Simulation summary

PBE run on TiFeO₃ (R3c, no. 161), +2.4% strain along the [0001] axis, no transverse cell relaxation finished: max. atomic spin moment m_s = 3.318 μ_B, strain energy = 4.541 meV per atom, uniaxial tensile stress (negative in compression) = 5.614 GPa; vs experiment: unstrained TiFeO3 (R-3): ordered moment = 4 μB (for Fe, approximate, neutron diffraction)
PBEsol run on Ti₂TaNbCo₈ (R3m, no. 160), 5 GPa finished: relative volume variation = -1.903 %
PBE run on BaCdF₄ (P4/mmm, no. 123) finished: density = 5.354 g/cm³, average nearest-neighbor distance ⟨d_NN⟩ = 2.483 Å, unit cell dimension a = 4.112 Å, unit cell dimension c = 5.974 Å, average of the 8 shortest interatomic distances from the Cd site = 2.453 Å
PBE+D3 run on Al₂PAs (R3m, no. 160) finished: K_0 = 77 GPa
EAM (force field) run on FeCoNi₂ (Pmma, no. 51) finished: mean atomic volume = 11.2 A^3/atom
MACE-MPA-0 (machine-learned potential) run on Mn₂IrCoGe₂ (P6̄m2, no. 187), ε_biax = -1% in the (0001) plane finished: strain energy = 3.675 meV per atom, mean in-plane stress (negative in compression) = -4.405 GPa
PET-MAD-S 1.6 (machine-learned potential) run on GaAlSb₂ (R3m, no. 160), ε_biax = +2% in the (0001) plane (remark: without LO-TO splitting) finished: top zone-centre optical mode = 314 cm^-1
PBE run on Pb₂V₂O₇ (Fd3̄m, no. 227) finished: mean atomic volume = 12.6 A^3/atom; vs experiment: Pb2V2O7 (P21/c): volume = 14.87 Å³/atom (diffraction)
PBEsol run on CdHgSSe (P3m1), +0.8% uniaxial strain along [0001] finished: strain energy = 0.301 meV per atom, uniaxial tensile stress (negative in compression) = 0.509 GPa
PBE run on CoPt2NiAl4 (Pm) finished: average first-shell bond length around the Al site = 2.623 Å
PBE+D3(BJ) run on BAlPSb (Pmm2, no. 25) finished: N(E) within ~0.2 eV of E_F = 0.300 states/eV per atom, mean Fermi speed = 5.818 10⁵ m/s
PBE run on ScCuOS (Pmm2, no. 25) finished: formation energy per atom = -1.66 eV atom⁻¹
PBE run on InF2, sheet finished: average nearest-neighbor distance ⟨d_NN⟩ = 2.349 Å, thickness between the outermost atoms = 1.987 Å, average of the 4 shortest interatomic distances from the In site = 2.349 Å
r2SCAN run on CuRhAs (P6̄2m, no. 189) finished: formation energy per atom = -0.21 eV atom⁻¹
LDA run on BaSnP2O8 (C2/m), +2.4% uniaxial strain along [001] finished: electron effective mass = 0.63 m₀
PBE run on Ti₂N₂O (Cmc2₁, no. 36) finished: electron effective mass = 0.96 m₀
LAK run on Pb₃HfZr₂O₉ (P3m1, no. 156) (remark: doubtful) finished: hole effective mass (harmonic mean over directions) = 0.930 m₀
PBE run on Na₃Cl₂I (P3̄m1, no. 164), ε_biax = +1.6% in the (0001) plane finished: static dielectric constant ε_0 = 8.0
r2SCAN run on Al2B2N3Sb (Amm2) finished: N(E) within ~0.2 eV of E_F = 0.170 states/eV per atom
PBEsol run on GeSiO₄ (Cmmm, no. 65), ε_biax = +2.4% in the (001) plane finished: theoretical minimum direct energy gap = 2.760 eV
PBE run on Sn₃Se₅S, atomically thin sheet (remark: doubtful) finished: E_vac − E_CBM = 5.28 eV
rev-vdW-DF2 run on MnPtAs (P42/mmc) finished: net magnetic moment μ = 1.45 Bohr magnetons per atom
LDA run on Sr₂CP₂Cl₂ (C2/m, no. 12), (001) in-plane biaxial strain of -3%, no out-of-plane cell relaxation finished: electron effective mass = 1.39 m₀
GFN1-xTB (tight binding) run on GeSi2 (Imm2), +1.6% biaxial strain in the (001) plane, other dimensions held finished: strain energy = 6.184 meV per atom, mean in-plane stress (negative in compression) = 2.589 GPa
WC run on WMo (C2/m, no. 12), [010] axis strained uniaxially by +0.5% finished: theoretical VBM–CBM gap = 0.00 eV
LDA run on Cd2SeTe (R3m) finished: theoretical minimum direct energy gap = 0.179 eV
GFN1-xTB (tight binding) run on zinc-blende InP (F-43m) finished: mean atomic volume = 26.7 A^3/atom; vs experiment: volume = 25.27 Å³/atom (diffraction)
PBEsol run on Ta₂O₅ (Pmmn, no. 59), [001] axis strained uniaxially by -1.5% finished: mean atomic volume = 13.6 A^3/atom; vs experiment: unstrained Ta2O5 (Pmmm): volume = 12.73 Å³/atom (diffraction)
PBEsol run on Na₆AsPSe₈ (P4̄, no. 81), ε_biax = +0.75% in the (001) plane finished: unit cell dimension a = 7.309 Å, unit cell dimension c = 7.245 Å, density = 3.757 g/cm³, average nearest-neighbor distance ⟨d_NN⟩ = 2.545 Å, shortest P–X distance (X in the first shell) = 2.232 Å, maximum distance from P to its first-shell neighbors = 2.232 Å
PET-OMAD-S (machine-learned potential) run on CuBiOTe (P4/nmm), -1.5% uniaxial strain along [001] finished: strain energy = 0.779 meV per atom, uniaxial tensile stress (negative in compression) = -0.863 GPa
r2SCAN+rVV10 run on L12 Pt₃Mn, FM ordering finished: mean atomic volume = 14.8 A^3/atom; vs experiment: Pt3Mn (Pm-3m): volume = 14.80 Å³/atom (diffraction)
PBE run on Cd₃ZnS₂Se₂ (Pm, no. 6) finished: hole effective mass (harmonic mean over directions) = 0.247 m₀